Calculations on tetragonal Ba<sub>2</sub>TiSnO<sub>6</sub> in P4/mmm, #123 with HSE06 yield a computed band gap of 3.28 eV.
With HSE06, we obtain for a 2D sheet of WSSe (in-plane ε<sub>xx</sub> = ε<sub>yy</sub> = -0.75%) (remark: doubtful) an ionization potential of 6.11 eV.
With PBEsol, we obtain for cubic SrCaNbZrO<sub>6</sub> in F-43m, #216 a density of states within about 0.2 eV of the Fermi level of 0.203 states/eV per atom.
Calculations on trigonal Ga<sub>6</sub>NAs<sub>5</sub> in P3m1, #156 with PBEsol yield a formation energy of -0.18 eV per atom.
Calculations on Pb3SnO in Pm-3m with r²SCAN yield a bulk modulus of 59 GPa.
Calculations on wurtzite GaAs in P63mc (+1.5% biaxial strain in the (0001) plane, other dimensions held) with GFN1-xTB (tight binding) yield an energy relative to the unstrained cell of 4.461 meV/atom and a mean in-plane stress, positive in tension of 1.928 GPa.
With PBE+D3(BJ), we obtain for monoclinic Mo₃ReS₄Se₄ in Pm, no. 6 (+1.2% (001) biaxial strain) a density of states within about 0.4 eV of the Fermi level of 0.252 states/eV per atom, an energy relative to the unstrained cell of 3.176 meV/atom and a mean in-plane stress, positive in tension of 2.315 GPa.
With rev-vdW-DF2, we obtain for trigonal Ge<sub>2</sub>InSbTe<sub>5</sub> in P-3m1, #164 ((0001) in-plane biaxial strain of +1.6%) a lattice constant a of 4.301 Å, a lattice constant c of 34.03 Å, a density of 6.214 g/cm³, a mean distance to the nearest neighbour of 2.948 Å, a shortest distance from In to its first shell of neighbours of 2.952 Å and a longest distance from In to its first shell of neighbours of 3.127 Å. When unstrained Ge2InSbTe5 (trigonal, P-3m1) is measured, the density is 6.4356 g/cm³ (X-ray density from lattice parameters).
Calculations on orthorhombic Cu<sub>2</sub>Zn<sub>3</sub>O<sub>5</sub> in Imm2, #44 with AM05 (remark: doubtful) yield a volume of 11.6 Å³ per atom.
Calculations on stannite copper cadmium germanium selenide (biaxially strained by +1.5% in the (110) plane, cell otherwise fixed) with r²SCAN yield a mean distance to the nearest neighbour of 2.461 Å, a shortest distance from Se to its first shell of neighbours of 2.424 Å and a longest distance from Se to its first shell of neighbours of 2.695 Å.
With RPBE, we obtain for zinc-blende InSb in F-43m (+0.8% uniaxial strain along [111]) a computed band gap of 0.00 eV. In experiments on unstrained InSb (zinc blende, F-43m), the band gap is 0.23 eV (literature experimental data extrapolated to 0 K).
With HSE06@PBE, we obtain for orthorhombic In<sub>2</sub>ClI in Amm2, #38 (+1.5% strain applied along the [010] axis) a computed band gap of 1.29 eV.